First-principles data

According to DFT-PBE, a 2D sheet of In3Al2GaSe6 (+2.25% uniaxial strain along a shortest lattice vector, other dimensions held) (remark: doubtful) has a VBM depth below vacuum of 6.08 eV.
According to DFT-HSE06, a 2D sheet of HfSnSeS3 (+1.6% uniaxial strain in its plane, at right angles to a shortest lattice vector) has an electron affinity of 6.11 eV.
According to DFT-PBE, CsLiH4SO5 (Cm) has an effective mass of electrons of 1.16 m_e.
According to DFT-PBEsol, Ga2Al3NP4 (No. 8) (remark: doubtful) has a hole effective mass (harmonic mean over directions) of 0.315 m_e.
At the DFT-PBE level, Ga2AlAs3 (No. 156) shows a mass density of 4.574 g/cm3, a mean nearest-neighbour (NN) spacing of 2.484 Å, a unit-cell edge length a of 4.062 Å, a cell length c of 9.940 Å and a mean As-site bond distance (CN = 4) of 2.487 Å.
According to DFT (LDA), Ga3AlP4 (P-4m2) (remark: without LO-TO splitting) has a highest Γ-point phonon frequency of 460 cm-1.
At the PET-MAD-S 1.6 (machine-learned potential) level, CoNi3Ge2Si2 (Pm) shows a volume per atom of 12.5 Å³ per atom.
According to mBJ, In2GaAlP4 (No. 8) has a theoretical lowest direct bandgap of 2.095 eV.
According to PET-OMat-S (machine-learned potential), GaBP2 (No. 156) (-1.6% biaxial strain in the (0001) plane) has a lowest Γ-point phonon frequency excluding acoustic modes (imaginary reported as negative) of 103.0 cm-1.
At the MACE-MPA-0 (machine-learned potential) level, GaAlCO (No. 186) (on the lattice of InAlCO) (remark: without LO-TO splitting) shows a highest Γ-point phonon frequency of 553 cm-1.
In the lab, unstrained TiO2 (rutile, P42/mnm) shows a smallest direct gap of 3.2 eV. At the DFT-PBE level, rutile TiO2 (No. 136) (-0.75% biaxial strain in the (001) plane) shows a theoretical lowest direct bandgap of 1.887 eV.
According to DFT-r2SCAN, ordered Sn0.875Si0.125 (No. 156) (-0.75% biaxial strain in the (0001) plane) has a unit-cell edge length a of 4.507 Å, a cell length c of 14.95 Å, a mass density of 5.424 g/cm3, a mean nearest-neighbour (NN) spacing of 2.743 Å, a minimum distance from Si to its nearest neighbors of 2.627 Å and a largest Si–ligand distance in the first coordination shell of 2.710 Å.
According to PW91, Ba2HfPbO6 (No. 123) (remark: doubtful) has an effective mass of electrons of 0.27 m_e.
Experimentally, Co3Sn2S2 (rhombohedral shandite, R-3m) has an ordered moment of 0.3 μB (for Co, earlier transport measurements as cited). At the PBE+U level, shandite-type Co3Sn2S2 (spins ferromagnetic) shows a highest spin moment of any atom of 1.551 Bohr magnetons.
At the DFT-PBE level, BaAl2ZrO6 (No. 155) shows a mass density of 5.651 g/cm3, a mean nearest-neighbour (NN) spacing of 2.011 Å, a unit-cell edge length a of 5.388 Å, a cell length c of 13.27 Å and a mean Ba-site bond distance (CN = 3) of 2.505 Å.
At the RPBE level, a 2D sheet of WMoSe3Te (+1.5% uniaxial strain in its plane, at right angles to a shortest lattice vector) (remark: doubtful) shows a VBM depth below vacuum of 5.18 eV.
At the PET-MAD-S 1.6 (machine-learned potential) level, TiNbAl6 (Cmmm) shows a lowest Γ-point phonon frequency excluding acoustic modes (imaginary reported as negative) of 148.5 cm-1.
At the HSE06@PBE level, ordered Sn0.5Si2.5N4 (No. 166) shows a theoretical band gap of 3.80 eV.
At the DFT-r2SCAN level, ordered Si2.5Ge0.5C2 (No. 160) (remark: doubtful: it includes the strain energy of another functional's geometry) shows a ΔHf of -0.03 eV per atom.
According to DFT-PBE, ordered Zr0.5Ti0.5O2 (No. 115) (at 2 GPa) has a volume per atom of 10.7 Å³ per atom.
In experiments on Mg2Ge (Fm-3m), the bulk modulus is 54.6 GPa (Voigt average from measured stiffnesses). According to optB88-vdW, antifluorite Mg2Ge (No. 225) has a bulk elastic modulus of 51 GPa.
Experimentally, unstrained HgTe (F-43m) has a band gap of 0.0 eV (300 K). According to DFT-PBE, HgTe (F-43m) (-1.6% uniaxial strain along [110]) has a theoretical band gap of 0.00 eV.
According to HSE06@PBE, a 2D sheet of As2Te3 (+4.8% biaxial strain in its plane) has a VBM depth below vacuum of 5.27 eV.
According to LAK, MgAl2O4 (No. 160) (-0.5% biaxial strain in the (0001) plane) has an effective mass of electrons of 0.39 m_e.